DFT (PBEsol) predicts that Cs2RbCrF6 in Fm-3m has a volume of 18.9 Å³ per atom.
HSE06 hybrid DFT gives orthorhombic intermetallic CoPd₂Cu₃Sn₂ in Pmmm a volume of 14.5 Å³ per atom.
DFT (PBEsol) predicts that rhombohedral LaGaO₃ in R3̄c has a volume of 11.7 Å³ per atom. Experimentally, it has a volume of 11.91 Å³/atom (diffraction).
r2SCAN+rVV10 predicts that hexagonal ZrFeSb (zirconium iron antimonide) in P6₃mc has a volume of 18.6 Å³ per atom.
PET-OMat-S (machine-learned potential) predicts that orthorhombic PbCdSn₂Se₄ (lead cadmium tin selenide) in Pmmm has a volume of 27.3 Å³ per atom.
SevenNet-l3i5 (machine-learned potential) gives SiBi3O7 in C2221 a volume of 13.6 Å³ per atom.
r2SCAN meta-GGA predicts that Ta3Mo2Rh in Cmmm has a volume of 16.3 Å³ per atom.
rMS-RPBEl gives hexagonal TaCrP (tantalum chromium phosphide) in P6̄2m a volume of 13.1 Å³ per atom.
HISS predicts that MgAgLa4HgSn in Pmmm has a volume of 30.4 Å³ per atom.
DFT (PBEsol) predicts that monoclinic Pd₈Zn₂Sb (palladium zinc antimonide) in C2/m has a volume of 14.8 Å³ per atom.
r2SCAN+D3(BJ) gives monoclinic VPtSe₄ (vanadium platinum selenide) in C2/m a volume of 21.0 Å³ per atom.
DFT (PBEsol) predicts that trigonal intermetallic AgCu₄Al₃ in P3m1 has a volume of 13.7 Å³ per atom.